At the GGA-PBEsol level, ordered ZnSe0.5Te0.5 (R3m, rhombohedral) shows an incompressibility of 57 GPa.
According to MACE-MPA-0 (machine-learned potential), CaTiO2S (P3m1, trigonal) has a lowest ω_opt(Γ) (< 0 if imaginary) of 141.3 cm⁻¹.
According to GGA-PBE, Ga2Al3 (C2/m) (-3.6% biaxial strain in the (001) plane) (remark: doubtful) has a total energy per atom referenced to zero strain of 11.26 meV atom⁻¹.
According to GGA-PBE, HfWO5 (Pmn21, orthorhombic) (-1.2% uniaxial strain along [100]) has a lattice constant a of 3.814 Å, a b lattice parameter of 3.949 Å, a length of lattice vector c of 13.43 Å, a mass density of 7.261 g/cm3, a mean NN distance of 1.902 Å and a shortest W–neighbor distance in the first coordination shell of 1.779 Å.
At the DFT-LDA level, a freestanding sheet of InGaSSe (-1% biaxial strain in its plane) shows a hole conductivity effective mass (directional harmonic mean) of 0.260 m0, a total energy per atom referenced to zero strain of 1.671 meV atom⁻¹ and an average in-plane stress σ2D (+ tensile, − compressive) of -0.906 N/m.
According to PET-OMat-S (machine-learned potential), Au2Bi (Fd-3m, cubic) has a cell volume per atom of 22.0 Å^3/atom. In the lab, it shows a volume of 20.87 Å³/atom (diffraction).
At the PET-OMat-S (machine-learned potential) level, K3RbNa4Te4 (P-43m, cubic) shows a cell volume per atom of 41.1 Å^3/atom.
According to MACE-MPA-0 (machine-learned potential), BaSrTi2O6 (P4/mmm) has an E_form of -3.25 eV per atom.
At the GGA-PBEsol level, ordered In1.5Al0.5O3 (R32, rhombohedral) (R3 order with 38% unlike pairs) shows an E_form of -1.99 eV per atom.
At the GGA-PBE level, K2TiMoO6 (P4/mmm, tetragonal) (at 5 GPa) shows a mean density of states in a window of roughly ±0.2 eV centred on EF of 0.093 states/eV per atom.
According to PBE+D3(BJ), tetragonal AgI (P4/nmm) (-1.5% biaxial strain in the (001) plane) (remark: without LO-TO splitting) has a highest-frequency Γ mode without LO–TO splitting of 128 cm⁻¹. When AgI (P63mc) is measured, the highest zone-centre phonon is 112 cm⁻¹ (nanostructure, Raman scattering).
At the GGA-PBEsol level, InAlP2 (P3m1) shows an effective mass of electrons of 0.39 m0.
According to r²SCAN, MgZn3O4 (P3m1) (+0.5% biaxial strain in the (0001) plane) has a computed band-gap energy of 1.60 eV. Experiment gives Mg0.25Zn0.75O (alloy, wurtzite, P63mc) a band gap of 3.8 eV (film, 300 K, optical absorption).
According to MACE-MPA-0 (machine-learned potential), BAlSb2 (R3m, rhombohedral) (+1% biaxial strain in the (0001) plane, other dimensions held) has a total energy per atom referenced to zero strain of 1.765 meV atom⁻¹ and a mean biaxial stress (tension positive) of 1.165 GPa.
At the HSE06@PBE level, K2TaNbO6 (Fm-3m, cubic) shows a computed Eg (direct) of 3.603 eV.
According to MACE-MPA-0 (machine-learned potential), CoNi2Ru (P3m1, trigonal) has a lowest ω_opt(Γ) (< 0 if imaginary) of 105.2 cm⁻¹.
According to GGA-PBEsol, Sc5BN6 (R32, rhombohedral) has an effective mass of electrons of 0.96 m0.
According to GGA-PBEsol, SrPbZr2O6 (I-42m) (-1.5% biaxial strain in the (001) plane) (remark: without LO-TO splitting) has a highest-frequency Γ mode without LO–TO splitting of 800 cm⁻¹.
At the GGA-PBEsol level, Ba2FeMoSe6 (I4/m, tetragonal) (remark: doubtful) shows a spin polarization near EF of -67.09 % and a maximum local spin moment of 2.545 μ_B.
According to GGA-PBEsol, rhombohedral BiFeO3 (R3c, rhombohedral) (+2% uniaxial strain along [0001], other dimensions held) has a maximum local spin moment of 3.637 μ_B, a total energy per atom referenced to zero strain of 1.713 meV atom⁻¹ and an axial stress under uniaxial loading (tensile positive) of 2.701 GPa. In the lab, unstrained BiFeO3 (perovskite, R3c) shows an ordered moment of 3.7 μB (for Fe, neutron diffraction).
At the PET-OMat-S (machine-learned potential) level, Ru3Co6Cu5 (P3m1, trigonal) (+0.5% uniaxial strain along [0001]) shows a total energy per atom referenced to zero strain of 0.242 meV atom⁻¹ and an axial stress under uniaxial loading (tensile positive) of 1.288 GPa.
At the GGA-PBE level, ordered Ta0.25Nb0.75N (P-6m2, hexagonal) (+0.75% biaxial strain in the (0001) plane) shows a computed band-gap energy of 0.00 eV.
At the GGA-PBEsol level, K2Zn6O7 (P42/mnm, tetragonal) (-1.6% biaxial strain in the (001) plane) (remark: doubtful) shows a hole conductivity effective mass (directional harmonic mean) of 1.124 m0.
At the GGA-PBE level, Sc2GeSiO7 (Cm) shows a mass density of 3.718 g/cm3, a mean NN distance of 1.764 Å, a lattice constant a of 6.559 Å, a b lattice parameter of 8.691 Å, a length of lattice vector c of 4.863 Å and a lattice parameter β (conventional cell) of 102.8 °.
According to GGA-PBEsol, LaIrSi3 (I4mm) (-3% biaxial strain in the (001) plane, other dimensions held) has a mean density of states in a window of roughly ±0.2 eV centred on EF of 0.308 states/eV per atom, a total energy per atom referenced to zero strain of 32.34 meV atom⁻¹ and a mean biaxial stress (tension positive) of -10.38 GPa.
According to DFT-LDA, RuSi (F-43m, cubic) has a relative energy vs. the P213 polymorph of 1062 meV atom⁻¹.
According to DFT-LDA, α-B (+1.5% uniaxial strain along [1-100]) has a computed band-gap energy of 1.54 eV. Experimentally, unstrained B (phase not stated) has a band gap of 1.55 eV (298 K).
According to vdW-DF2, RuIrO4 (Cmmm, orthorhombic) (-0.75% biaxial strain in the (100) plane) has a mean density of states in a window of roughly ±0.2 eV centred on EF of 0.516 states/eV per atom, a total energy per atom referenced to zero strain of 2.264 meV atom⁻¹ and a mean biaxial stress (tension positive) of -4.359 GPa.
At the GGA-PBE level, Co3Pt3C (Fd-3m) shows a total magnetic moment per atom of 0.80 μB/atom.
According to GGA-PBEsol, KScSn2O6 (P4/mmm, tetragonal) (at 4 GPa) has a cell volume per atom of 12.4 Å^3/atom.
At the GGA-PBEsol level, WTi3Si4 (Pmm2, orthorhombic) (-1% biaxial strain in the (010) plane) shows a first-shell Si bond distance (max.) of 2.942 Å and a strain component in the direction normal to (010) of 0.692 %.
At the DFT-LDA level, Ba2MgCl4I2 (I4/mmm, tetragonal) (remark: doubtful: it includes the strain energy of another functional's geometry) shows an E_form of -2.22 eV per atom.